At the DFT-PBEsol level, CaLa2ZrO6 in R-3 shows an a-axis lattice constant of 5.955 Å, a c of 14.31 Å, a density ρ of 5.727 g cm⁻³ and a mean distance to the closest neighbouring atom of 2.162 Å.
According to DFT-PBEsol, Y3Ag4InSe8 in C2/m has a formation energy per atom of -0.87 eV per atom.
According to DFT-r2SCAN, rhombohedral AgNO$_3$ in R-3c has a mean atomic volume of 13.1 A^3/atom. Measurements on AgNO3 (Pbca) find a volume of 12.97 Å³/atom (diffraction).
According to MACE-MPA-0 (machine-learned potential), tetragonal In$_2$Cu$_2$PtPdZr$_2$ in P-4m2 has a formation energy per atom of -0.53 eV per atom.
At the DFT-r2SCAN level, monoclinic Zn$_4$BeSe$_2$Te$_3$ in Cm (at 1 GPa) (remark: without LO-TO splitting) shows a highest optical phonon frequency at Γ of 480 cm^-1.
At the LDA (VWN) level, trigonal CaSrPCl in P3m1 shows a CBM effective mass of 0.32 m_e.
According to optB86b-vdW, monoclinic ZrYBa$_2$O$_6$ in C2/m (-2.4% biaxial strain in the (001) plane) has a DOS within ~0.2 eV of E$_F$ of 1.020 states/eV per atom.
At the mBEEF level, zinc-blende CdSe in F-43m (-1% uniaxial strain along [110]) shows a mean atomic volume of 29.2 A^3/atom. In experiments on unstrained CdSe (P63mc), the volume is 28.05 Å³/atom (diffraction).
At the DFT-PBEsol level, orthorhombic Zn$_4$MgSe$_4$Te in Imm2 shows a CBM effective mass of 0.11 m_e.
At the DFT-r2SCAN level, LaYAl2 in Amm2 shows a DOS within ~0.2 eV of E$_F$ of 0.747 states/eV per atom, a ⟨v$_F$⟩ of 2.443 10⁵ m/s, a polarization-averaged intraband plasma energy of 2.218 eV and an orientationally averaged ρλ figure of merit of 28.34 10⁻¹⁶ Ω m².
At the r2SCAN+SOC level, monoclinic ordered Al$_{0.5}$Ga$_{0.5}$ in Cm shows a DOS within ~0.4 eV of E$_F$ of 0.191 states/eV per atom.
According to DFT-r2SCAN, tetragonal TaSiSb in P4/nmm has a formation energy per atom of -0.32 eV per atom.
According to MS0, rhombohedral Zr$_2$CO in R-3m has a mean atomic volume of 12.7 A^3/atom.
At the sX-LDA level, trigonal SnLaRbBr$_6$ in P312 (+2% biaxial strain in the (11-20) plane, other dimensions held) shows a theoretical E$_{gap}$ of 3.97 eV.
According to r2SCAN+D4, Zn3SSeTe in Cm has a theoretical E$_{gap}$ of 1.63 eV.
At the MS-PBEl level, orthorhombic GaMoNbTi in Cmm2 shows a theoretical E$_{gap}$ of 0.00 eV.
At the DFT-r2SCAN level, Ba4AsBr4Cl in Immm shows a maximum phonon frequency at Γ (simulation cell) of 155.3 cm^-1 and an excess enthalpy over a mechanical mixture of Immm Ba$_4$AsBr$_5$ and Immm Ba$_4$AsCl$_5$ of 6.598 meV atom⁻¹.
At the DFT-PBEsol level, triclinic InPS$_3$Se in P1 (-1.5% uniaxial strain along [001]) shows a strain energy per atom of 0.640 meV atom⁻¹ and a uniaxial stress (tension positive) of -0.526 GPa.
At the TASK level, NaSe in P-62m shows a DOS within ~0.4 eV of E$_F$ of 0.356 states/eV per atom.
At the SOGGA level, monoclinic NbTaK$_2$O$_6$ in Cm (remark: doubtful: it includes the strain energy of another functional's geometry) shows a formation energy per atom of -2.64 eV per atom.
At the DFT-HSE06 level, tetragonal AlYSc$_3$N$_5$ in I4mm shows a theoretical E$_{gap}$ of 1.08 eV.
According to SCAN, tetragonal In$_5$RuLu in P4/mmm has a mean atomic volume of 22.0 A^3/atom.
At the RPA@r2SCAN level, NaHF in C2/m (remark: doubtful: it includes the strain energy of another functional's geometry) shows a formation energy per atom of -1.91 eV per atom.
According to DFT-r2SCAN, rhombohedral Bi$_2$Zn$_3$Sr$_3$AsH$_3$ in R3 has a CBM effective mass of 0.10 m_e.